Simulation summary

With hybrid DFT (HSE06), we obtain for Sn4SO7 (R3) (+4.5% shear strain between [0001] and [1-100]) a calculated bandgap energy of 1.46 eV.
With GW (G0W0@r2SCAN), we obtain for 2H-YCuO2 (P63/mmc) a calculated bandgap energy of 3.65 eV. In experiments on YCuO2 (phase not stated), the optical gap is 3.5 eV.
With SCAN+rVV10, we obtain for Ca3Sc2O7 (I4/mmm) (constrained to the Ba3Sc2O7 lattice) a calculated bandgap energy of 0.00 eV.
With optB88-vdW, we obtain for monoclinic NiCo2Se4 a calculated bandgap energy of 0.00 eV.
Calculations on Ru2MoAl7Co (Cm) with r2SCAN+rVV10 yield a calculated bandgap energy of 0.00 eV.
With rev-vdW-DF2, we obtain for Re2MoTe6 (C2/m) (at p = 6 GPa) a calculated bandgap energy of 0.00 eV.
Calculations on SrCaPd2Al4Si2 (C2) (-2.4% isotropic strain within the (100) plane) with hybrid DFT (HSE06) yield a calculated bandgap energy of 0.00 eV.
With hybrid DFT (HSE06), we obtain for WSn2S4Se2 (C2/m) a calculated bandgap energy of 0.00 eV.
Calculations on MgZnO2 (Cm) (+1.6% isotropic strain within the (001) plane) with HSE06@PBE yield a calculated bandgap energy of 3.61 eV. When Mg0.5Zn0.5O (alloy) is measured, the band gap is 4.5 eV (film).
With hybrid DFT (HSE06), we obtain for CsBiSSe (R3m) (-0.8% isotropic strain within the (0001) plane) a calculated bandgap energy of 1.82 eV.
With DFT (r2SCAN), we obtain for Ba6Mo3O14 (P3) a calculated bandgap energy of 0.00 eV.
Calculations on carbon ditelluride (CTe2) (Pbcn) (-2.4% isotropic strain within the (001) plane) with HSE06+D3 yield a calculated bandgap energy of 1.36 eV.
With hybrid DFT (HSE06), we obtain for BaAsO3 (Fm-3m) a calculated bandgap energy of 1.35 eV.
With LAK, we obtain for orthorhombic lanthanum lutetium oxide a calculated bandgap energy of 4.99 eV. Measurements on it find an optical gap of 5.6 eV (at an unstated temperature, on a single crystal).
Calculations on Mg2SnSiN4 (I-4) (-1.5% isotropic strain within the (001) plane) with hybrid DFT (HSE06) yield a calculated bandgap energy of 3.53 eV.
Calculations on Na5AuAs2 (R-3m) with evGW0@PBEsol yield a calculated bandgap energy of 0.94 eV.
Calculations on BaCaCo2O8 (C2) (constrained to the BaCaIr2O8 lattice) with DFT-PBEsol yield a calculated bandgap energy of 0.00 eV.
Calculations on Ag2AsOF5 (Imm2) ((001) biaxial strain, ε_∥ = +2%, ε_⊥ = 0) with hybrid DFT (HSE06) yield a calculated bandgap energy of 3.34 eV.
With HSE06+D3, we obtain for HgB2C8N8 (P-3m1) (at p = 1 GPa) a calculated bandgap energy of 6.35 eV.
With hybrid DFT (HSE06), we obtain for Ti2Ni2SiGe (P21/m) (at 8 GPa) a calculated bandgap energy of 0.00 eV.
With DFT (LDA), we obtain for YPd2Sn2 (I4/mmm) a calculated bandgap energy of 0.00 eV.
With hybrid DFT (HSE06), we obtain for Rb2AgF5 (P4/mmm) (ε = -1.5% along [100], all other strain components zero) (remark: doubtful) a calculated bandgap energy of 0.42 eV.
With hybrid DFT (HSE06), we obtain for BeCu2SiS4 (Aem2) a calculated bandgap energy of 2.65 eV.
Calculations on Cd2Be3S5 (I-4m2) with HSE12s yield a calculated bandgap energy of 3.57 eV.
With DFT (r2SCAN), we obtain for SiCl3 (R-3) (at p = 1 GPa) a calculated bandgap energy of 5.55 eV.
With r2SCANh, we obtain for Mg2Cd2ZnSe5 (R3m) a calculated bandgap energy of 1.22 eV.
Calculations on ZnGa3 (P4/mmm) with WC yield a calculated bandgap energy of 0.00 eV.
Calculations on tin carbide (SnC) (P63mc) (under uniaxial strain of +0.8% in the [11-20] direction) with DFT (LDA) yield a calculated bandgap energy of 0.93 eV.
Calculations on Nb6NiBi2 (P-62m) with hybrid DFT (HSE06) yield a calculated bandgap energy of 0.00 eV.
With GW (G0W0@HSE06), we obtain for CdZrSi2O7 (C2) (under uniaxial strain of -1.5% in the [100] direction) a calculated bandgap energy of 6.45 eV.
Calculations on In4GaP4Bi (R3m) with hybrid DFT (HSE06) yield a calculated bandgap energy of 0.00 eV.
Calculations on NaBiSn2O6 (C2/m) with hybrid DFT (HSE06) yield a calculated bandgap energy of 3.24 eV.